First-principles data

| crystal | symmetry | case | experiment | functional | remark | result |
|---|---|---|---|---|---|---|
| Al2O3 | R-3 | - | Al2O3 (R-3c): volume 8.47 Å³/atom (diffraction) | SevenNet-l3i5 (machine-learned potential) | - | average volume per atom 9.2 Å^3/atom |
| O1 Zn1 | - | (10-10) surface plane, 11.4 Å thick film | electron affinity 4.6 eV (single crystal, (10-10) face, sputtered and annealed, extrapolated to time zero after annealing, ARUPS) | PBE | - | CBM depth below vacuum 4.90 eV |
| Mo1 O1 Se1 | #198 | - | - | PBE+D2 | doubtful: the average over energy may be far from the value at the Fermi level itself, and can even change the other way | average DOS within approximately ±0.4 eV of the Fermi level 0.865 states/eV per atom |
| Li2ZnSi2O6 | P2 | - | - | MACE-MPA-0 (machine-learned potential) | - | bulk modulus 93 GPa |